First-principles data

Compound  Space group  Case  expt.  Functional  Remark  Result
HfZrTaNb$_2$N$_5$  Imm2, #44  -  -  PW91  -  calculated band gap 0.00 eV
TaSnTe$_4$  P2/m, #10  -  -  LDA  -  density of states at the Fermi level 0.447 states/eV per atom
LaBiAl$_2$O$_6$  R32, #155  -  -  PBEsol  -  volume 10.8 Å³/atom
CaSi  F$\bar{4}$3m, #216  -  CaSi (Cmcm): formation enthalpy = -99.2 kJ/mol (give or take 0.023, at 298 K, from vapour pressures by Knudsen effusion)  revPBE  doubtful: it includes the strain energy of another functional's geometry  formation energy 0.77 eV/atom
Li$_2$Be$_2$GeS  P4mm, #99  -  -  mBJ  -  calculated smallest direct gap 1.398 eV
Au  Fm-3m  -1.5% biaxial strain in the (001) plane  unstrained Au (Fm-3m): volume = 16.88 Å³/atom (293 K, diffraction)  EAM (force field)  -  volume 16.9 Å³/atom
ordered Zr$_{0.5}$Ti$_{0.5}$Se$_2$  -  2D slab, both in-plane lattice constants changed by +0.5%  -  LDA  doubtful  density of states within about 0.2 eV of the Fermi level 0.175 states/eV per atom
CaMn6O8  Fm-3m  -  -  r2SCAN  -  largest spin moment on one atom 4.120 μB
La2ScAlO6  P-6m2  -  -  MACE-MPA-0 (machine-learned potential)  -  lowest optical phonon at the zone centre (negative if imaginary) -162.6 cm⁻¹
Fe$_2$Co$_7$Mn  P3m1, #156  -  -  PET-OMat-S (machine-learned potential)  -  formation energy 0.05 eV/atom
K$_2$CaC$_2$O$_6$  R$\bar{3}$m, #166  biaxially strained by -0.5% in the (0001) plane  -  HSE06@PBE  -  calculated band gap 6.16 eV
ordered Co$_2$As$_{0.8}$P$_{0.2}$  R$\bar{3}$m, #166  -  -  PBE  -  lattice constant a 3.775 Å; lattice constant c 46.28 Å
GeC  P3m1  -1.5% biaxial strain in the (0001) plane  -  SevenNet-l3i5+D3(BJ) (machine-learned potential)  -  volume 11.6 Å³/atom
MgAl$_2$NbO$_6$  R32, #155  -  -  LDA  -  volume 9.1 Å³/atom
NaInCl$_4$  R$\bar{3}$m, #166  at 4.5 GPa  -  HSE06@PBE  -  calculated smallest direct gap 4.008 eV
InScAl$_2$O$_6$  P2$_1$/c, #14  biaxially strained by -1% in the (001) plane  -  PBE  -  energy relative to the unstrained cell 1.803 meV/atom; mean in-plane stress, positive in tension -2.613 GPa